DFT results

| Formula | Space group | Functional | Result | experimental value |
|---|---|---|---|---|
| ThMgAsN | P4/nmm | r2SCAN | net magnetic moment μ 0.0 μB/atom | - |
| Ti2O3 | Immm | r2SCAN+rVV10 | volume 10 Å3/atom | Ti2O3 (R-3c): volume 10.44 Å³/atom (diffraction) |